Calculated properties

* Tl2(IO3)I [#12]: r²SCAN+rVV10 mean atomic volume 23.7 Å³ per atom
* mercury gallium telluride [#112]: DFT (r2SCAN) mean atomic volume 32.9 Å³ per atom
* KTaSeF4 [#36]: r²SCAN+rVV10 mean atomic volume 19.0 Å³ per atom
* CsBaI3 [#62]: r²SCAN+rVV10 mean atomic volume 48.2 Å³ per atom
* MgTi2O2(PO4)2 [#2]: DFT (r2SCAN) mean atomic volume 11.4 Å³ per atom
* 1T-hafnium(IV) sulfide [#164]: r²SCAN+D4 mean atomic volume 22.8 Å³ per atom
* Ba7In2SbN2 [#65]: r²SCAN+rVV10 mean atomic volume 33.4 Å³ per atom
* RbNaSn2O3 [#155]: hybrid DFT (HSE06) mean atomic volume 21.3 Å³ per atom
* Pb3(BO3)2 [R-3c]: DFT (r2SCAN) mean atomic volume 14.3 Å³ per atom
* NaScTi2N4 [R-3m]: DFT (r2SCAN) mean atomic volume 10.8 Å³ per atom
* KBr3 [C2/c]: r²SCAN+rVV10 mean atomic volume 34.7 Å³ per atom
* SrPo2 [I4/mcm]: DFT (r2SCAN) mean atomic volume 38.3 Å³ per atom
* ordered NaCaI1.5Br1.5 [#146]: DFT (r2SCAN) mean atomic volume 35.2 Å³ per atom
* Na4CaBi2 [#166]: r²SCAN+rVV10 mean atomic volume 29.6 Å³ per atom
* Li5BCH2 [#187]: DFT (r2SCAN) mean atomic volume 9.9 Å³ per atom
* SrPd2Ga [#166]: DFT-PBEsol mean atomic volume 21.4 Å³ per atom
* MoCrB [#69]: DFT-PBEsol mean atomic volume 10.7 Å³ per atom
* KCuMnSe2 [I-4m2]: r²SCAN+rVV10 mean atomic volume 22.3 Å³ per atom
* Na2HgF4 [#62]: DFT (r2SCAN) mean atomic volume 13.4 Å³ per atom
* LiRaF3 [P63/mmc]: r²SCAN+rVV10 mean atomic volume 13.3 Å³ per atom
* Ag4O [#215]: DFT (r2SCAN) mean atomic volume 17.1 Å³ per atom
* lunar caustic [#113]: r²SCAN+rVV10 mean atomic volume 11.4 Å³ per atom [experiment: AgNO3 (Pbca): volume = 12.97 Å³/atom (diffraction)]
* NaAs4O6I [#191]: r²SCAN+rVV10 mean atomic volume 17.7 Å³ per atom
* RaAu [#194]: DFT (r2SCAN) mean atomic volume 40.0 Å³ per atom